Cs2AgInCl6 double perovskite [Fm-3m], (111) surface / r2SCAN+rVV10 / ionization energy 6.1 eV
CdIBr [P3̄m1], (0001)-oriented surface / r2SCAN+rVV10 / ionization energy 6.5 eV
TlBaOBr [Pmmn], (111)-oriented surface / rev-vdW-DF2 / ionization energy 4.2 eV
LiPbF₃ [R3m], (112̄0)-oriented surface / r2SCAN / ionization energy 7.8 eV
rhombohedral LaOF [R-3m], (0001) surface / r2SCAN+rVV10 / ionization energy 6.0 eV
ZrTeSe [C2/m], (10-1) surface / r2SCAN+rVV10 / ionization energy 5.4 eV
calcium peroxide (CaO₂) [C2/c], (101̄)-oriented surface / r2SCAN+rVV10 / ionization energy 5.3 eV
beta-copper thiocyanate [P6₃mc], (112̄0)-oriented surface / r2SCAN+rVV10 / ionization energy 5.0 eV; vs observed: CuSCN (P63mc): ionisation energy 5.67 eV (film, UPS)